Simulation summary

| compound | space group | case | theory | remark | result | lab value |
|---|---|---|---|---|---|---|
| Sr2HfGeO6 | I4/m | - | r2SCAN, without spin-orbit coupling, over all directions | - | mean electron effective mass 0.50 electron masses | - |
| chalcopyrite AgAlTe2 | - | - | r2SCAN+rVV10 | - | density 5.36 g/cm³; energy above competing phases -32 meV/atom; cohesive energy 3.38 eV/atom | - |
| cubic ScHfOs2 | Fm-3m, no. 225 | (310) surface | PBEsol | - | work function 3.86 eV | - |
| tetragonal Sm3Y2Pt2Bi | I-42m, no. 121 | - | r2SCAN | 4f moments left out | net magnetic moment 0.00 μB per atom | - |
| tetragonal Cs2NaCaH5 | I4mm, no. 107 | - | G0W0 with spin-orbit coupling | - | calculated band gap 4.10 eV | - |
| triclinic ordered Hf1.5Zr1.5TaO3NS4 | P1, no. 1 | phosphorus substituting for sulfur (P_S) | the study of a defect (r2SCAN, against HSE06's band edges) | - | defect's formation energy in mid-gap, under the growth that favours it 1.63 eV | - |
| tetragonal VFeCo2 | P4/mmm, no. 123 | - | r2SCAN | - | bulk modulus 192 GPa | - |
| orthorhombic HfZr3N | Pmn21, no. 31 | - | r2SCAN | - | shear modulus 64 GPa; Young's modulus 165 GPa | - |
| monoclinic La2B8O15 | P2/c, no. 13 | (10-1) surface | r2SCAN | - | surface energy 1.07 J/m² | - |
| monoclinic Cu6Cd6Al5SnS18 | Pm, no. 6 | non-spin-polarized | r2SCANh | - | calculated band gap 0.71 eV | - |
| orthorhombic ZnSi2N2 | Cmc21, no. 36 | (310) surface | r2SCAN | perhaps lowered by a distortion | surface energy 1.01 J/m² | - |
| tetragonal ordered SrSn0.5Si0.5N2 | I-4, no. 82 | - | r2SCAN | - | density 5.23 g/cm³; energy above competing phases 53 meV/atom; cohesive energy 4.72 eV/atom | - |
| zinc-blende CdSe | F-43m, no. 216 | - | r2SCAN | - | volume 28.8 Å³ per atom | CdSe (P63mc): volume 28.05 Å³/atom (diffraction) |
| orthorhombic W2MoAu2Si5 | Pmmn, no. 59 | (001) surface | RPBE | - | adsorption energy of S by RPBE -0.54 eV | - |
| NbMoO4 | P-1 | (011) surface | r2SCAN | - | surface energy 1.62 J/m² | - |
| LuAg3Sb2S6 | R3 | - | r2SCAN+rVV10 | - | volume 25.7 Å³ per atom | - |
| orthorhombic NiTh2N3 | Immm, no. 71 | - | r2SCAN+rVV10 | - | density 11.07 g/cm³; energy above competing phases -4 meV/atom; cohesive energy 6.84 eV/atom; states at Fermi level 0.18 per eV per atom | - |
| hcp Co | - | (0001) surface | RPBE | - | adsorption energy of H by RPBE -0.38 eV; adsorption energy of N by RPBE -0.05 eV; adsorption energy of H less that of N by RPBE -0.33 eV | - |
| tetragonal ordered Mg0.5Hg0.5S | P-4m2, no. 115 | (001) surface | band alignment in G0W0 (on r2SCAN's bands) | - | ionisation energy by G0W0 7.21 eV; electron affinity by G0W0 at the most stable face 5.53 eV | - |
| monoclinic K2(HCO3)F·H2O | P21/m, no. 11 | - | HSE06 | - | calculated least direct gap 6.95 eV | - |
| monoclinic Al2Ge2O7 | P21/c, no. 14 | - | r2SCAN | - | formation energy -2.44 eV per atom | - |
| monoclinic Be2GaGeSiN5 | P21, no. 4 | - | r2SCAN | - | net magnetic moment 0.00 μB per atom | - |
| orthorhombic Sr4SnTeSe | I212121, no. 24 | - | r2SCAN+rVV10 | - | density 4.68 g/cm³; energy above competing phases 99 meV/atom; cohesive energy 3.85 eV/atom | - |
| rhombohedral MgHg2O2 | R-3m, no. 166 | - | r2SCAN | - | volume 15.8 Å³ per atom | - |